Simulation summary

According to r2SCAN+rVV10, monoclinic Rb2Mg2S3 (C2/m, monoclinic) has a computed minimum direct energy gap of 2.87 eV. At the DFT-HSE06 level, orthorhombic NiVTe2 (Cmce, orthorhombic) shows a computed minimum direct energy gap of 0.63 eV. At the DFT-HSE06 level, NaTm(CO3)2 (C2/c) (remark: 4f levels left out) shows a computed minimum direct energy gap of 6.19 eV. At the DFT-HSE06 level, monoclinic CaNiNpO6 (C2/c, monoclinic) shows a computed minimum direct energy gap of 2.46 eV and a computed electronic band gap Eg with SOC included of 2.19 eV. According to DFT-HSE06, monoclinic LiUNbO6 (P21/c, monoclinic) has a computed minimum direct energy gap of 3.87 eV, a computed electronic band gap Eg with SOC included of 3.52 eV and a computed minimum vertical band gap in the presence of SOC of 3.52 eV. According to DFT-HSE06, triclinic Rb2As2Se3S (P1, triclinic) has a computed minimum direct energy gap of 2.52 eV and a computed electronic band gap Eg with SOC included of 2.20 eV. According to DFT-HSE06, CsKAsP2 (Fmmm) has a computed minimum direct energy gap of 1.28 eV and a computed electronic band gap Eg with SOC included of 1.28 eV. At the DFT-HSE06 level, monoclinic KMnPaO5 (C2/c, monoclinic) shows a computed minimum direct energy gap of 2.20 eV and a computed electronic band gap Eg with SOC included of 2.09 eV. At the DFT-HSE06 level, triclinic C22H16N2O8 (P-1, triclinic) shows a computed minimum direct energy gap of 3.23 eV and a computed electronic band gap Eg with SOC included of 3.23 eV. At the DFT-HSE06 level, Fr3NpCl6 (C2/m) shows a computed minimum direct energy gap of 3.37 eV. According to DFT-HSE06, triclinic Cs2Th(SH)2S2 (P-1, triclinic) has a computed minimum direct energy gap of 3.65 eV, a computed electronic band gap Eg with SOC included of 3.49 eV and a computed minimum vertical band gap in the presence of SOC of 3.65 eV. According to DFT-HSE06, orthorhombic Ba3PtS2 (Immm, orthorhombic) has a computed minimum direct energy gap of 2.56 eV, a computed electronic band gap Eg with SOC included of 2.44 eV and a computed minimum vertical band gap in the presence of SOC of 2.44 eV. According to DFT-HSE06, monoclinic LiPr2RuO6 (P21/c, monoclinic) (remark: 4f levels left out) has a computed minimum direct energy gap of 2.56 eV. At the DFT-HSE06 level, rhombohedral CsBa2IO6 (R-3, rhombohedral) shows a computed minimum direct energy gap of 4.92 eV, a computed electronic band gap Eg with SOC included of 4.51 eV and a computed minimum vertical band gap in the presence of SOC of 4.93 eV. At the DFT-HSE06 level, RbAg2SbCl6 (R3) shows a computed minimum direct energy gap of 4.02 eV, a computed electronic band gap Eg with SOC included of 3.75 eV and a computed minimum vertical band gap in the presence of SOC of 3.82 eV. According to DFT-HSE06, NaIn5S8 (F-43m) has a computed minimum direct energy gap of 1.40 eV and a computed electronic band gap Eg with SOC included of 1.36 eV. Measurements on NaIn5S8 (alloy, Fd-3m) find a band gap of 2.4 eV (optical gap). Measurements on NaIn5S8 (phase not stated) find a band gap of 2.4 eV. According to DFT-HSE06, Rb6Si10O23 (Amm2) has a computed minimum direct energy gap of 6.27 eV and a computed electronic band gap Eg with SOC included of 6.17 eV. At the DFT-HSE06 level, orthorhombic Sr3BiP (Pnma, orthorhombic) shows a computed minimum direct energy gap of 1.20 eV, a computed electronic band gap Eg with SOC included of 0.90 eV and a computed minimum vertical band gap in the presence of SOC of 0.90 eV. At the DFT-HSE06 level, orthorhombic NiUSe3 (Pnma, orthorhombic) shows a computed minimum direct energy gap of 0.67 eV. According to DFT-HSE06, monoclinic Cs3Pu2ZrTe6 (C2/m, monoclinic) has a computed minimum direct energy gap of 0.60 eV. At the r2SCAN+rVV10 level, triclinic (C2H6OS)(CH2Cl2) (P-1, triclinic) shows a computed minimum direct energy gap of 4.07 eV. According to GW (G0W0@r2SCAN), BeCdSn2As4 (I-42m) has a computed minimum direct energy gap of 0.67 eV, a spectral weight of the quasiparticle peak at the VBM of 0.73, a Z factor at the conduction band edge of 0.74, a computed electronic band gap Eg with SOC included of 0.57 eV and a computed minimum vertical band gap in the presence of SOC of 0.57 eV. According to DFT-HSE06, Mg2MnTe3 (Cc) has a computed minimum direct energy gap of 3.31 eV and a computed electronic band gap Eg with SOC included of 3.04 eV. At the r2SCAN+rVV10 level, monoclinic K3Pm2TmTe6 (C2/m, monoclinic) (remark: 4f levels left out) shows a computed minimum direct energy gap of 2.12 eV, a computed electronic band gap Eg with SOC included of 1.23 eV and a computed minimum vertical band gap in the presence of SOC of 1.99 eV. According to r2SCAN+rVV10, monoclinic Tl2Ge3Br8 (C2/m, monoclinic) has a computed minimum direct energy gap of 2.55 eV and a computed electronic band gap Eg with SOC included of 2.34 eV. According to DFT-HSE06, Ho3ReO7 (C2221) (remark: 4f levels left out) has a computed minimum direct energy gap of 1.88 eV. At the DFT-HSE06 level, cubic Fr2RbAsCl6 (Fm-3m, cubic) shows a computed minimum direct energy gap of 4.29 eV, a computed electronic band gap Eg with SOC included of 4.25 eV and a computed minimum vertical band gap in the presence of SOC of 4.25 eV. According to DFT-HSE06, rhombohedral Li2ScIO6 (R3, rhombohedral) has a computed minimum direct energy gap of 4.95 eV, a computed electronic band gap Eg with SOC included of 4.67 eV and a computed minimum vertical band gap in the presence of SOC of 4.95 eV. At the DFT-HSE06 level, monoclinic CsVO(SO4)2 (P21/c, monoclinic) shows a computed minimum direct energy gap of 3.34 eV and a computed electronic band gap Eg with SOC included of 3.34 eV. At the GW (G0W0@r2SCAN) level, tetragonal BaPdF4 (I4/mcm, tetragonal) shows a computed minimum direct energy gap of 5.36 eV, a spectral weight of the quasiparticle peak at the VBM of 0.78, a Z factor at the conduction band edge of 0.78, a computed electronic band gap Eg with SOC included of 5.31 eV and a computed minimum vertical band gap in the presence of SOC of 5.31 eV. At the DFT-HSE06 level, monoclinic U2AmO6 (P2, monoclinic) shows a computed minimum direct energy gap of 1.27 eV. According to DFT-HSE06, monoclinic CaCoF5 (C2/m, monoclinic) has a computed minimum direct energy gap of 4.56 eV.